First-principles data

Hf2TiS3Se3 (space group P3m1), I_Se center (site 1 of 3), 1/12 substitution by PBE+D3(BJ) → lattice constant a 3.610 Å, lattice constant c 17.70 Å, mean distance from the doped site to its 3 nearest neighbours 2.842 Å, change in volume per atom 1.805 %
cubic potassium silicofluoride by DFT (PBEsol) → lattice constant a 8.072 Å, density 2.781 g/cm³, mean distance to the nearest neighbour 1.965 Å, shortest distance between two atoms 1.705 Å [experimental value: a = 8.142 Å, density = 2.75 g/cm³ (hieratite)]
Co3Pd4 (space group C2/m) by DFT (LDA) → lattice constant a 11.14 Å, lattice constant b 2.639 Å, lattice constant c 6.396 Å, density 11.33 g/cm³, mean distance to the nearest neighbour 2.498 Å, β of the conventional cell 110.1 °
MnP-type nickel monosilicide (space group Pnma) by DFT (PBEsol) → lattice constant a 5.140 Å, lattice constant b 3.314 Å, lattice constant c 5.550 Å, density 6.096 g/cm³, mean distance to the nearest neighbour 2.266 Å, shortest distance between two atoms 2.266 Å [experimental value: a = 5.178, b = 3.331 Å (orthorhombic Pnma, Pnma setting, powder XRD, on the paper's own axes), density = 5.97 g/cm³ (orthorhombic, calculated from X-ray lattice constants)]
SnGeSi4 (space group Imm2) by DFT (PBE) → lattice constant a 4.029 Å, lattice constant b 4.034 Å, lattice constant c 17.16 Å
TaNbCN (space group Pmm2), B substituting for C (next to 2 Nb and 4 Ta), 1 in 8 by DFT (r2SCAN) → lattice constant a 2.865 Å, lattice constant b 3.011 Å, lattice constant c 10.40 Å, mean distance from the doped site to its 6 nearest neighbours 2.267 Å, change in volume per atom 0.726 %
rock-salt silver(I) chloride, Hg_Ag center, 6.25% Hg doping by DFT (PBE) → lattice constant a 5.636 Å, mean distance from the doped site to its 6 nearest neighbours 2.993 Å, change in volume per atom 1.633 %
AlIn (space group R-3m) by DFT (PBE) → lattice constant a 3.179 Å, lattice constant c 15.00 Å
W2MoSi6 (space group C222) by DFT (PBEsol) → lattice constant a 4.575 Å, lattice constant b 7.933 Å, lattice constant c 6.594 Å
Si7C (space group P-43m), N_Si center (next to 1 C), 1/28 substitution by DFT (r2SCAN) → lattice constant a 5.136 Å, mean distance from the doped site to its nearest neighbour 1.778 Å, change in volume per atom -2.003 %
ordered Ta0.5Nb0.5Co3 (space group P4/mmm) by DFT (PBEsol) → lattice constant a 5.070 Å, lattice constant c 3.585 Å
PdNiSi2 (space group Pmc2_1) by DFT (PBEsol) → lattice constant a 3.372 Å, lattice constant b 5.842 Å, lattice constant c 5.348 Å, density 6.975 g/cm³, mean distance to the nearest neighbour 2.325 Å, shortest distance between two atoms 2.302 Å
BiSbTe3 (space group C2/m) by r²SCAN+D3(BJ) → lattice constant a 20.95 Å, lattice constant b 4.333 Å, lattice constant c 7.523 Å, density 6.990 g/cm³, mean distance to the nearest neighbour 3.042 Å, β of the conventional cell 96.81 °
PTaC2 (space group R3m) by DFT (PBEsol) → lattice constant a 3.039 Å, lattice constant c 17.29 Å, density 8.496 g/cm³, mean distance to the nearest neighbour 1.859 Å, shortest distance between two atoms 1.734 Å
RhCuAl4 (space group I422), Au substituting for Rh, 1 in 4 by DFT (PBE) → lattice constant a 6.100 Å, lattice constant c 5.019 Å, mean distance from the doped site to its 10 nearest neighbours 2.658 Å, change in volume per atom 1.627 %
ordered Ge0.25Si0.75 (space group P-6m2), B_Si center (next to 1 Ge and 3 Si), 1/24 substitution by DFT (PBEsol) → lattice constant a 3.829 Å, lattice constant c 12.70 Å, mean distance from the doped site to its 4 nearest neighbours 2.110 Å, change in volume per atom -2.879 %